Computed values

Q: What does HSE06 hybrid DFT give for orthorhombic CsTlZnSiTe4 in Fdd2, #43?
A: The computed band gap is 2.0 eV.

Q: What does r2SCAN+rVV10 give for tetragonal BaAg2(O2)Br2 in I4/mmm, #139?
A: The volume is 21 Å³ per atom.

Task: estimate the HSE06 with spin-orbit coupling where it matters, at 300 K result for tetragonal TlAlF4 in P4/mmm, #123.
Answer: density-of-states mass of the holes in HSE06 4.41 mₑ

Task: estimate the phonons alone in r2SCAN, at 300 K result for orthorhombic Ca3MgPd2Ag in Cmcm, #63 (spin-orbit: if heavy).
Answer: phonon-limited resistivity at 300 K in r2SCAN, with any correction for spin-orbit coupling 15.47 μΩ cm and mean free path of electrons at 300 K in r2SCAN, with any correction for spin-orbit coupling 12.8 nm

Task: estimate the r2SCANh result for rhombohedral ScNb3O6 in R-3, #148.
Answer: computed band gap 1.1 eV

Q: What does phonons at Γ and the response to a field (r2SCAN) give for rhombohedral CdSn12Te10S3 in R3, #146 (temperature: 300, bands: hse06, carriers: holes, doping: 19)?
A: The static permittivity, as AMSET was given it is 90.3 and the polar phonon's effective energy is 16 meV.

Q: What does r2SCAN meta-GGA give for cubic TlIn2Se4 in Fd-3m, #227?
A: The formation energy is -0.5 eV per atom.

Task: estimate the r2SCAN meta-GGA result for ThH2S in Pmmn.
Answer: magnetic moment 0.0 μB per atom

Task: estimate the r2SCAN meta-GGA result for monoclinic Rb4KTlCd2Ga2Se8 in P21, #4.
Answer: bulk modulus 18 GPa

Task: estimate the r2SCAN meta-GGA result for hexagonal Ta4W3 in P6/mmm, #191.
Answer: magnetic moment 0.0 μB per atom

Q: What does r2SCAN+rVV10 give for hexagonal ordered Ta1.5Nb0.5N3 in P63/mcm, #193?
A: The formation energy is -1.0 eV per atom.

Q: What does r2SCAN+U give for TlPbCuGeO4 in P21/c?
A: The formation energy is -1.3 eV per atom.

Q: What does r2SCAN+rVV10 give for trigonal BiNi2Te3 in P-3m1, #164?
A: The formation energy is -0.2 eV per atom.

Q: What does AMSET without the carriers' screening of phonons (r2SCAN's bands fitted to HSE06's, with spin-orbit coupling) give for orthorhombic NaZnSnSb in P212121, #19 (temperature: 600, bands: hse06, carriers: holes, doping: 19)?
A: The mobility of holes at 600 K by AMSET is 69 cm²/(V s), the mobility of holes at 600 K by AMSET along the second-best axis is 82 cm²/(V s), the share of polar phonons in the pure crystal's scattering of holes at 600 K is 87 %, the rate at which polar phonons scatter holes in the pure crystal at 600 K is 52.1 per ps, the mobility with 10¹⁹ holes per cm³ at 600 K by AMSET is 57 cm²/(V s) and the conductivity with 10¹⁹ holes per cm³ at 600 K by AMSET is 92 S/cm.

Task: estimate the HSE06 hybrid DFT result for monoclinic ordered Ga1.25Al0.75O3 in Cm, #8.
Answer: computed least direct gap 4.86 eV, computed band gap with spin-orbit coupling 4.86 eV, density 5.15 g/cm³ and energy above competing phases 4 meV/atom

Q: What does r2SCAN+U give for rhombohedral KMnVO4 in R-3, #148?
A: The shear modulus is 24 GPa and the Young's modulus is 64 GPa.

Q: What does r2SCAN meta-GGA give for the (11-21) surface of DyCuIn in P-62m?
A: The surface energy is 1.2 J/m².

Q: What does r2SCAN meta-GGA give for monoclinic Ra6Hf5TiO18 in C2/m, #12?
A: The electronic permittivity is 4.64, the lowest optical vibration is 43 cm⁻¹ and the highest vibration at Γ, with the longitudinal shift is 760 cm⁻¹.

Q: What does r2SCAN+rVV10 give for rhombohedral Tl3GeTe3 in R-3, #148 (temperature: 300)?
A: The lattice thermal conductivity in its best direction at 300 K by the Boltzmann equation in r2SCAN is 0.27 W/(m K), the mean lattice thermal conductivity with one isotope of each element at 300 K by the Boltzmann equation in r2SCAN is 0.25 W/(m K), the share of the heat-carrying phonons' scattering that is by four-phonon collisions at 300 K by the Boltzmann equation in r2SCAN is 15.9 %, the free path beyond which half of the heat is carried at 300 K by the Boltzmann equation in r2SCAN is 8.7 nm, the lattice thermal conductivity along a at 300 K by the Boltzmann equation in r2SCAN is 0.24 W/(m K) and the lattice thermal conductivity along b at 300 K by the Boltzmann equation in r2SCAN is 0.24 W/(m K).

Q: What does HSEsol, of the electrons alone, at long wavelengths give for Rb2Sn4TeI8 in I4/m?
A: The birefringence is 0.394 and the refractive index is 2.347.

Q: What does r2SCAN, of the electrons alone, at long wavelengths give for wurtzite BN?
A: The birefringence is 0.037 and the refractive index is 2.112.
Measurements on BN (hexagonal layered (hBN), P63/mmc) find a size of the birefringence of 0.9 (single crystal, at 250 nm, optically negative, imaging spectroscopic ellipsometry). Measurements on BN (phase not stated) find a refractive index of 2.117 (at 589 nm, cation coordination 4, mean if anisotropic).

Q: What does r2SCAN+rVV10 give for monoclinic Sr(NH3)2Te in C2/c, #15?
A: The magnetic moment is 0.0 μB per atom.

Task: estimate the HSE06 hybrid DFT result for Zr3TaO3NS4 in C2/m.
Answer: computed band gap 1.6 eV

Task: estimate the r2SCAN meta-GGA result for orthorhombic ordered Cs0.25Rb0.75IrTaO6 in Pmm2, #25.
Answer: computed band gap 0.4 eV